DFT results

C₄H₅N₃O₂ (P1), at 1 GPa by r2SCAN → calculated Eg (direct) 2.283 eV
GaSnO₃ (P3̄1m), constrained to the AlSnO₃ lattice by DD-r²SCANH → calculated Eg (direct) 4.581 eV
Te (P4₁) by QSGW → calculated Eg (direct) 1.030 eV; vs measured: Te (P3221): band gap = 0.33 eV
SnSi4 (Imm2) by HSE06 → calculated Eg (direct) 0.665 eV
Cs₂Ca₂AsSb (P4mm) by HSE06 → calculated Eg (direct) 2.412 eV
bismuthinite (Bi2S3) (Pnma) by HSEsol → calculated Eg (direct) 1.955 eV; vs measured: Bi2S3 (Pnma): smallest direct gap = 1.7 eV (electrodeposited film)
Al2H2FBr3 (P3m1) by MVS → calculated Eg (direct) 3.488 eV
Ge₃SiC₄ (P6̄m2), uniaxial strain ∥ [112̄0]: +2% by GLLB-SC → calculated Eg (direct) 3.013 eV
beta-Y2NCl3 (C2/m), +2.4% uniaxial strain along [010], other dimensions held by HSE06 → calculated Eg (direct) 3.789 eV
Pb₂Hf₂ZrO₈ (C2/m) by evGW0@PBEsol → calculated Eg (direct) 5.059 eV
Al₂ClBr₅ (Pm) by PBEsol+D3(BJ) → calculated Eg (direct) 4.112 eV
CaPbSn2O6 (Fm-3m) by PBEsol → calculated Eg (direct) 1.539 eV
Rb₂NaNF₆ (Fm3̄m) by WC → calculated Eg (direct) 3.012 eV
MoH₃F₃ (R3m) by GW (G0W0@PBE) → calculated Eg (direct) 5.073 eV
C₁₈Br₂F₁₀N₂S₂ (P2₁/c), at 8 GPa by HSE06+D3 → calculated Eg (direct) 2.483 eV
Cd₂Hg₃Te₅ (I4̄m2) by HSE06 → calculated Eg (direct) 0.465 eV
Ga₂Al₄P₅As (Cm), biaxially strained by +3% in the (001) plane, cell otherwise fixed by PBEsol → calculated Eg (direct) 1.658 eV
In3Al2P5 (R3m) by PBEsol → calculated Eg (direct) 1.176 eV; vs measured: In3Al2P5 (alloy, P63mc): band gap = 2.23 eV (nanostructure, 300 K, photoluminescence)
Sb₄As₂TeS₃ (Cm), uniaxial strain ∥ [010]: +1.6% by HSE06+D3 → calculated Eg (direct) 0.646 eV, strain energy 1.340 meV/atom, uniaxial stress (tension positive) 1.066 GPa
C₆H₁₂Se₂ (P1̄), at 2 GPa by rVV10 → calculated Eg (direct) 1.677 eV
Na6PNbS8 (P-4m2) by HSE06 → calculated Eg (direct) 3.796 eV
Ba₂LaNbO₆ (C2/m), +1.5% shear, axes [010] and [100] by PBEsol → calculated Eg (direct) 3.256 eV
PbGe₃SSe₃ (Cm), uniaxial strain ∥ [010]: -0.75% by HSE06 → calculated Eg (direct) 0.867 eV, strain energy 0.259 meV/atom, uniaxial stress (tension positive) -0.429 GPa
C₆H₅ClN₂ (P1̄) by optB86b-vdW → calculated Eg (direct) 2.279 eV